Computed values

[PBEsol+D3(BJ)] La₅Si₂Te (Fmmm, No. 69), neutral La vacancy defect (3-fold site), 32-atom cell: density of states within about 0.4 eV of the Fermi level = 1.046 states/eV per atom
[r2SCAN] ordered LiMg₀.₅Zn₀.₅N(112̄0) surface (R3m, No. 160), 3.5 Å film: electron affinity = 2.10 eV
[PBEsol] ordered In₀.₅Ga₀.₅P₀.₁₂₅Sb₀.₈₇₅ (Pm, No. 6), Ge substituting for Ga (site 1 of 4), 1 in 8 (remark: doubtful): substitution energy = 0.85 eV
[WC] In2GaAl3Sb6 (P3m1): theoretical gap between filled and empty levels = 0.064 eV
[r2SCAN-L] intermetallic Pt₂Ni₂Cu₃Ru (I4mm, No. 107): net magnetic moment = 0.20 μB per atom
[r2SCAN] Sc₃In₂Te₆ (scandium indium telluride) (C2/m, No. 12): lattice constant a = 7.273 Å, lattice constant b = 12.60 Å, lattice constant c = 7.956 Å, density = 5.412 g/cm³, mean distance to the nearest neighbour = 2.967 Å, β of the conventional cell = 108.0 °
[r2SCAN] ordered In₀.₆Ga₀.₄P(100) surface (C2, No. 5), 13.5 Å film: ionization potential = 4.77 eV
[HSE12] In₄HgTe₃ (indium mercury telluride) (P2/c, No. 13): density of states within about 0.4 eV of the Fermi level = 0.305 states/eV per atom
[rVV10] InGeTe₃ (R3̄, No. 148) (remark: doubtful: the gap is so narrow that the bands may be crossed or inverted): theoretical smallest direct gap = 0.303 eV
[PBEsol] intermetallic IrIn₂(101) surface (I4/mcm, No. 140), 8.5 Å film: surface energy = 1.04 J/m²
[r2SCAN] intermetallic Ba₃Zn₄Ga₂ (C2/m, No. 12): lattice constant a = 12.66 Å, lattice constant b = 4.409 Å, lattice constant c = 9.260 Å
[r2SCAN+rVV10] intermetallic IrRhNi₂(100) surface (I4̄m2, No. 119), 3.6 Å film: density of states within about 0.2 eV of the Fermi level = 1.831 states/eV per atom
[PET-MAD-S 1.6 (machine-learned potential)] ordered In₀.₂Ga₀.₈As₀.₂Sb₀.₈(010) surface (Cm, No. 8), 6.5 Å film: surface energy = 0.55 J/m²
[HSE06] YGaAl₂N₄ (yttrium gallium aluminum nitride) (Pm, No. 6): theoretical widest gap near the Fermi level = 3.383 eV, theoretical gap between filled and empty levels = 3.383 eV
[PBEsol] B4AsP3 (P-43m): mean electron effective mass = 0.37 electron masses
[r2SCAN] intermetallic V₇Sn(100) surface (I4/mmm, No. 139), 8.5 Å film: density of states within about 0.2 eV of the Fermi level = 1.328 states/eV per atom
[PET-OMat-S (machine-learned potential)] Y₈Sb₃Te₄S (R3̄m, No. 166), Si substituting for Sb, 1 in 6: substitution energy = 0.15 eV
[PET-MAD-S 1.6 (machine-learned potential)] PdGe3P2 (P1): formation energy = -0.19 eV per atom
[optB88-vdW] intermetallic Cu₂Zn₃ (Fdd2, No. 43): density of states within about 0.2 eV of the Fermi level = 0.234 states/eV per atom
[MS0] ordered Na₀.₅Li₀.₅YF₄ (Cmcm, No. 63), O substituting for F (next to 1 Na and 2 Y), 1 in 16 (remark: doubtful: it includes the strain energy of another functional's geometry): substitution energy = 3.56 eV
[r2SCAN] ordered Cs₀.₅Rb₀.₅TcF₆ (R3̄m, No. 166) (remark: doubtful: two programs disagree under PBEsol): lattice constant c = 15.45 Å, mean distance from Rb to its 12 nearest neighbours = 3.012 Å
[PET-OMat-S (machine-learned potential)] Ca2LaY (P4mm): formation energy = 0.05 eV per atom
[HISS] Ga₂SeTe₂(010) surface (Cc, No. 9), 7.0 Å film: theoretical smallest direct gap = 1.639 eV [measured: bulk Ga2SeTe2 (defect zincblende, vacancies without long-range order, F-43m): band gap 1.27 eV (optical transmission and reflectance)]
[HISS] IrPdCuGa (F-43m), (110) surface, 8.4 Å film: work function = 5.05 eV
[rev-vdW-DF2] intermetallic YNbSn(100) surface (P4/nmm, No. 129), 6.2 Å film (remark: doubtful: it includes the strain energy of another functional's geometry): surface energy = 1.57 J/m²
[PBEsol] intermetallic AgAl₃(010) surface (Pmmn, No. 59), 8.0 Å film (remark: doubtful): density of states within about 0.2 eV of the Fermi level = 0.347 states/eV per atom
[HISS] ordered Ba₀.₈Ca₀.₂Te(112̄0) surface (R3̄m, No. 166), 9.6 Å film: ionization potential = 4.76 eV
[PBEsol] GeSb₂Te₄, neutral antisite Ge on the Te sublattice (next to 3 Sb) in a sheet, 28-atom cell (remark: doubtful): work function = 5.06 eV
[PBEsol] Nb2VAu2 (I4/mmm), Mn substituting for V, 1 in 5: density of states within about 0.4 eV of the Fermi level = 0.713 states/eV per atom
[r2SCAN] HgZn₅Se₆ (mercury zinc selenide) (R3, No. 146), neutral antisite Hg on the Se sublattice (site 3 of 4), 24-atom cell (remark: doubtful): net spin moment of the cell = 0.448 μB, largest spin moment on one atom = 0.059 μB
[HSE06+BSE] Ca₂MgTe₃ (calcium magnesium telluride) (Immm, No. 71): reflectance at 589 nm = 25.22 %, refractive index at 589 nm = 3.017
[r2SCAN] CuAl2-type FeGe₂, Pd substituting for Ge, 1 in 16: substitution energy = -0.09 eV